Compound  Space group  Case  Method  V/N [Å³/atom]  expt.
TaSbS5  I4mm  -  MACE-MPA-0 (machine-learned potential)  35.5  -
CuAu-ordered InAgSe₂  -  under biaxial strain of -1.5% in the (110) plane  LDA  26.3  unstrained InAgSe2 (I-42d): volume 27.27 Å³/atom (diffraction)
Ga₂InP₃  Imm2  under biaxial strain of -2% in the (001) plane  GFN1-xTB (tight binding)  22.9  -
HfZrTi2N4  C2/m  -  SevenNet-l3i5 (machine-learned potential)  10.8  -
ordered Sn₀.₅Ge₀.₅  C2/m  -  PET-OMat-S (machine-learned potential)  23.8  -
Bi₂Te₃  Pnma  -  PBE  37.7  Bi2Te3 (R-3m): volume 33.87 Å³/atom (diffraction)
NiPtGe  Amm2  -  PBE  14.1  -
SnCsI₂Br perovskite  P4/mmm  +1% uniaxial deformation along [100]  PET-OMat-S (machine-learned potential)  47.3  -
Sn₂ZnMgO₆  R3  under biaxial strain of +1.5% in the (0001) plane  rigid-ion Morse (force field)  11.6  -
fcc Ca  -  -1% uniaxial deformation along [001]  RPBE  44.3  unstrained Ca (Fm-3m): volume 43.34 Å³/atom (diffraction)
AlGa₂Sb₃  Pm  +2% uniaxial deformation along [001]  PBEsol  29.2  -
ordered AlP₀.₇₅As₀.₂₅  R3m  +1% uniaxial deformation along [11-20]  GFN1-xTB (tight binding)  21.6  -
Ta₂PSbS₂  Cm  -  AM05  18.6  -
AgCrZrSe4  P2/m  -  PBE  23.5  -
β-Y₂Si₂O₇  C2/m  -  SevenNet-l3i5 (machine-learned potential)  13.4  volume 12.91 Å³/atom (100 K, diffraction)
LuGaO₃  R3  -  MACE-MPA-0 (machine-learned potential)  12.1  -